In4NSb2As in Pmm2 | HSE | polycrystalline P-wave velocity: 3.915 km s⁻¹ | polycrystalline shear wave velocity: 2.084 km s⁻¹ | Θ_D (elastic): 229.5 K
Ba2CaWO6 in C2/m, -2% uniaxial strain along [001] | HSE | theoretical direct gap E_g,dir: 4.361 eV; vs measured: unstrained Ba2CaWO6 (I4/m): band gap = 3.6 eV (powder, diffuse reflectance)
LaRu2As2 in I4/mmm | GGA-PBEsol | average volume per atom: 18 Å^3/atom
Sr2AgAl in P4/mmm | MS2 | average v_F: 4.068 10⁵ m/s
LaYO2 in R-3m | HISS | average volume per atom: 21 Å^3/atom
Ba4Hf3PbO12 in P4/mmm | MN12-SX | theoretical direct gap E_g,dir: 2.893 eV
L10 VIr in P4/mmm, +1% biaxial strain in the (100) plane, other dimensions held | GGA-PBEsol (remark: without LO-TO splitting) | maximum zone-center phonon frequency (no LO-TO splitting): 232 cm^-1
NbW in Cmmm, at 5 GPa | r²SCAN | electronic DOS in a window of about ±0.2 eV centered on the Fermi energy: 0.620 states/eV per atom | average v_F: 7.535 10⁵ m/s | ħω_p (directional average): 8.237 eV | direction-averaged ρλ: 6.719 10⁻¹⁶ Ω m²
ordered Hg0.8Mg0.2S in R3m | GGA-PBEsol | average volume per atom: 25 Å^3/atom
PdAu2Sn4 in R-3m, +3% uniaxial strain along [0001], other dimensions held | GGA-PBEsol (remark: without LO-TO splitting) | maximum zone-center phonon frequency (no LO-TO splitting): 160 cm^-1
Cs2WO4 in I-42m | HSE12 (remark: without LO-TO splitting) | maximum zone-center phonon frequency (no LO-TO splitting): 967 cm^-1
Co4HfNbSi4 in Cmmm | MACE-MPA-0 (machine-learned potential) | lowest optical phonon frequency at Γ (imaginary shown as negative): 80.49 cm^-1
TaIr3Al2 in P4/mmm | r²SCAN | electronic DOS in a window of about ±0.4 eV centered on the Fermi energy: 0.280 states/eV per atom
TbSCl in P4/nmm | PBEsol+U | largest on-site spin moment: 5.878 μB
HfOsIrAl in F-43m | PBEsol on HSE06 bands with spin–orbit coupling | mean mobility of electrons over crystal directions at 300 K: 164.2 cm²/Vs | directionally averaged hole mobility at 300 K: 1519 cm²/Vs
PdTeSe in P21/m | r²SCAN | average volume per atom: 23 Å^3/atom